crystal & symmetry & method & remark & volume per atom [Å^3/atom] & lab value \\
\hline
Al$_{4}$P$_{3}$As & Amm2 & GFN1-xTB (tight binding) & - & 21.4 & - \\
chromium(III) telluride & R$\bar{3}$ & GGA-PBE & - & 25.3 & Cr2Te3 (P-31c): volume = 24.27 Å³/atom (diffraction) \\
PdTiSi$_{2}$ & Pmc2$_{1}$ & PET-OMat-S (machine-learned potential) & - & 15.0 & - \\
Pb$_{7}$Na$_{2}$ & P$\bar{3}$m1 & GGA-PBE & - & 34.8 & - \\
Zn$_{2}$Cd$_{4}$Te$_{3}$S$_{3}$ & C2 & LDA & - & 26.5 & - \\
rock-salt LiCl & Fm-3m & PET-OMAD-S+D3(BJ) (machine-learned potential) & - & 15.4 & volume = 17.00 Å³/atom (diffraction) \\
Pb$_{5}$SSe$_{4}$ & I4/mmm & GGA-PBEsol & - & 27.8 & - \\
LiNaN$_{2}$O$_{6}$ & R$\bar{3}$ & GGA-PBE & - & 11.4 & - \\
AuAg & P6$_{3}$/mmc & GGA-PBEsol & - & 17.0 & - \\
graphite (C) & P63/mmc & r2SCAN+rVV10 & - & 8.7 & volume = 8.82 Å³/atom (diffraction) \\
Li2TaNbO6 & I4mm & GGA-PBEsol & - & 12.3 & - \\
Sn$_{4}$Pb$_{4}$S$_{4}$TeSe$_{3}$ & R3m & PET-OMat-S (machine-learned potential) & - & 28.3 & - \\
cesium oxide & R$\bar{3}$m & LDA & doubtful: it relaxed to a cell whose proportions differ from the given one's by over 8% & 29.6 & volume = 33.10 Å³/atom (diffraction) \\
lithium hydride & Fm$\bar{3}$m & PBE+D3(BJ) & - & 7.3 & volume = 8.16 Å³/atom (diffraction) \\
AlCu & R-3m & PET-MAD-S 1.6 (machine-learned potential) & - & 13.4 & AlCu (C2/m): volume = 14.03 Å³/atom (diffraction) \\
titanium dioxide-II & Pbcn & GGA-PBEsol & - & 10.2 & TiO2 (P42/mnm): volume = 10.38 Å³/atom (diffraction) \\